Ti3NbN4 [Cmmm, no. 65] | GFN1-xTB (tight binding) | modulus of rigidity (Hill average): 117.6 GPa | VRH-averaged elastic modulus E: 303.3 GPa | ν_VRH: 0.290
L12 AlCu3 [Pm-3m, no. 221] | EAM (force field) | modulus of rigidity (Hill average): 56.21 GPa | VRH-averaged elastic modulus E: 150.4 GPa | enthalpy of mixing ΔH_mix with respect to pure Fm-3m aluminum and Fm-3m copper: -236.5 meV atom⁻¹ | ν_VRH: 0.338 | longitudinal sound speed in the polycrystalline material: 5.524 km/s | polycrystalline transverse sound velocity: 2.730 km/s [observed: AlCu3 (bcc, Im-3m): Young's modulus 81.4 GPa (polycrystal, 873 K)]
TiWMoNi [F-43m, no. 216] | SevenNet-0 (machine-learned potential) | modulus of rigidity (Hill average): 47.06 GPa | VRH-averaged elastic modulus E: 131.8 GPa | C11: 254.8 GPa | C12: 202.8 GPa | C44: 70.00 GPa | ν_VRH: 0.400
Mg2SiGeO6 [R3, no. 146] | DFT (LDA) | modulus of rigidity (Hill average): 119.8 GPa | VRH-averaged elastic modulus E: 300.5 GPa | ω_max(Γ) of the simulation cell: 748.0 cm^-1 | mixing energy relative to MgSiO3 and MgGeO3 in the R-3 structure: 5.419 meV atom⁻¹ | ν_VRH: 0.254 | longitudinal sound speed in the polycrystalline material: 8.988 km/s
InAl2AsSb2 [Cm, no. 8] | PET-OMat-S+D3(BJ) (machine-learned potential) | modulus of rigidity (Hill average): 26.49 GPa | VRH-averaged elastic modulus E: 68.37 GPa | ν_VRH: 0.290 | Vickers hardness (empirical model): 4.000 GPa | longitudinal sound speed in the polycrystalline material: 4.359 km/s | polycrystalline transverse sound velocity: 2.370 km/s
In3AlGa2As3Sb3 [P31m, no. 157] | PET-OMat-S (machine-learned potential) | modulus of rigidity (Hill average): 21.03 GPa | VRH-averaged elastic modulus E: 54.25 GPa | ω_max(Γ) of the simulation cell: 272.0 cm^-1 | mixing energy relative to InGaAsSb and InAlAsSb in the P3m1 structure: 0.694 meV atom⁻¹
Na9SbP2 [Immm, no. 71] | PET-MAD-S 1.6 (machine-learned potential) | modulus of rigidity (Hill average): 15.82 GPa | VRH-averaged elastic modulus E: 39.25 GPa | ω_max(Γ) of the simulation cell: 245.4 cm^-1 | ν_VRH: 0.240 | longitudinal sound speed in the polycrystalline material: 4.380 km/s | polycrystalline transverse sound velocity: 2.560 km/s
Hf5ZrN4 [Pm, no. 6] | PET-MAD-S 1.6 (machine-learned potential) | modulus of rigidity (Hill average): 115.5 GPa | VRH-averaged elastic modulus E: 286.0 GPa | ω_max(Γ) of the simulation cell: 528.1 cm^-1 | mixing energy relative to Hf3N2 and Zr3N2 in the R-3m structure: 0.703 meV atom⁻¹ | ν_VRH: 0.238 | longitudinal sound speed in the polycrystalline material: 5.211 km/s
In2GaAlAs2P2 [Pmm2, no. 25] | PET-OMat-S (machine-learned potential) | modulus of rigidity (Hill average): 33.88 GPa | VRH-averaged elastic modulus E: 85.77 GPa | mixing energy relative to In2GaAlAs4 and In2GaAlP4 in the Pmm2 structure: 7.586 meV atom⁻¹ | ν_VRH: 0.266 | Vickers hardness (empirical model): 5.115 GPa | longitudinal sound speed in the polycrystalline material: 4.870 km/s
Bi4Te3Se3 [R-3m] | DFT (LDA) | modulus of rigidity (Hill average): 26.46 GPa | VRH-averaged elastic modulus E: 66.96 GPa | C11: 91.34 GPa | C12: 26.14 GPa | C13: 35.03 GPa | C33: 58.93 GPa
AlInB10As12 [Cm, no. 8] | PET-OMat-S (machine-learned potential) | modulus of rigidity (Hill average): 74.89 GPa | VRH-averaged elastic modulus E: 181.4 GPa | ω_max(Γ) of the simulation cell: 663.2 cm^-1 | mixing energy relative to AlB5As6 and InB5As6 in the Pm structure: 2.736 meV atom⁻¹
TaVN2 [P-6] | PET-OMat-S (machine-learned potential) | modulus of rigidity (Hill average): 161.7 GPa | VRH-averaged elastic modulus E: 411.5 GPa | C11: 479.2 GPa | C12: 224.9 GPa | C13: 167.7 GPa | C33: 648.5 GPa
InAlGa2O6 [R3] | DFT-PBE | modulus of rigidity (Hill average): 81.54 GPa | VRH-averaged elastic modulus E: 213.5 GPa | C11: 334.8 GPa | C12: 153.4 GPa | C13: 104.8 GPa | C33: 295.9 GPa
AlIn2GaP4 [Pm, no. 6] | DFT-PBEsol | modulus of rigidity (Hill average): 38.65 GPa | VRH-averaged elastic modulus E: 99.06 GPa | mixing energy relative to In3GaP4 and Al3GaP4 in the Pm structure: -2.238 meV atom⁻¹ | ν_VRH: 0.282 | Vickers hardness (empirical model): 5.836 GPa | longitudinal sound speed in the polycrystalline material: 5.554 km/s
Li4BrCl3 [Pm-3m, no. 221] | PET-MAD-S 1.6 (machine-learned potential) | modulus of rigidity (Hill average): 21.46 GPa | VRH-averaged elastic modulus E: 53.15 GPa | mixing energy relative to LiCl and LiBr in the Fm-3m structure: 11.77 meV atom⁻¹ | ν_VRH: 0.238 | longitudinal sound speed in the polycrystalline material: 4.990 km/s | polycrystalline transverse sound velocity: 2.925 km/s
InGa2AlSb2As2 [Cm, no. 8] | SevenNet-l3i5 (machine-learned potential) | modulus of rigidity (Hill average): 21.36 GPa | VRH-averaged elastic modulus E: 55.73 GPa | ω_max(Γ) of the simulation cell: 305.1 cm^-1 | mixing energy relative to InGa2AlSb4 and InGa2AlAs4 in the Cm structure: 6.837 meV atom⁻¹ | ν_VRH: 0.304 | Vickers hardness (empirical model): 3.226 GPa
Sc2GaAl3N6 [Cm, no. 8] | PET-MAD-S 1.6 (machine-learned potential) | modulus of rigidity (Hill average): 80.56 GPa | VRH-averaged elastic modulus E: 209.8 GPa | ω_max(Γ) of the simulation cell: 726.3 cm^-1 | mixing energy relative to GaAlN2 and ScAlN2 in the R3m structure: 12.34 meV atom⁻¹ | ν_VRH: 0.302 | longitudinal sound speed in the polycrystalline material: 8.680 km/s
Si | DFT-PBE | modulus of rigidity (Hill average): 63.63 GPa | VRH-averaged elastic modulus E: 154.3 GPa | C11: 154.8 GPa | C12: 56.74 GPa | C44: 75.76 GPa | ν_VRH: 0.212 [observed: shear modulus 63.7 GPa (300 K), Young's modulus 160 GPa (roughly), C11 165.7 GPa (cubic, single crystal), C12 63.94 GPa (300 K), C44 79.6 GPa (single crystal, 298 K, adiabatic), Poisson's ratio 0.28 (cubic)]
Al2Ga2PAs2Sb [Cm, no. 8] | MACE-MPA-0 (machine-learned potential) | modulus of rigidity (Hill average): 31.87 GPa | VRH-averaged elastic modulus E: 82.56 GPa | ω_max(Γ) of the simulation cell: 369.0 cm^-1 | mixing energy relative to Ga4PAs2Sb and Al4PAs2Sb in the Cm structure: 7.914 meV atom⁻¹
GaAlPSb [P3m1] | PET-OMAD-S (machine-learned potential) | modulus of rigidity (Hill average): 29.25 GPa | VRH-averaged elastic modulus E: 75.48 GPa | C11: 97.09 GPa | C12: 43.76 GPa | C13: 32.43 GPa | C33: 130.2 GPa
Ba2RuSnO6 [Fm-3m, no. 225] | SevenNet-0 (machine-learned potential) | modulus of rigidity (Hill average): 63.46 GPa | VRH-averaged elastic modulus E: 165.0 GPa | ω_max(Γ) of the simulation cell: 689.1 cm^-1 | ν_VRH: 0.300 | longitudinal sound speed in the polycrystalline material: 5.678 km/s | polycrystalline transverse sound velocity: 3.034 km/s
Ni2MnFe [P4/mmm, no. 123] | PET-OMat-S (machine-learned potential) | modulus of rigidity (Hill average): 51.25 GPa | VRH-averaged elastic modulus E: 127.9 GPa | C11: 179.8 GPa | C12: -12.98 GPa | C13: 122.6 GPa | C33: 213.0 GPa
L10 PdAu | PET-OMat-S (machine-learned potential) | modulus of rigidity (Hill average): 27.82 GPa | VRH-averaged elastic modulus E: 78.59 GPa | enthalpy of mixing ΔH_mix with respect to pure Fm-3m palladium and Fm-3m gold: -97.68 meV atom⁻¹ | ν_VRH: 0.412 | longitudinal sound speed in the polycrystalline material: 3.499 km/s | polycrystalline transverse sound velocity: 1.352 km/s
Na2BrF [P4/mmm, no. 123] | revPBE | modulus of rigidity (Hill average): 13.11 GPa | VRH-averaged elastic modulus E: 32.53 GPa | mixing energy relative to NaF and NaBr in the Fm-3m structure: 176.2 meV atom⁻¹ | ν_VRH: 0.241 | longitudinal sound speed in the polycrystalline material: 3.832 km/s | polycrystalline transverse sound velocity: 2.239 km/s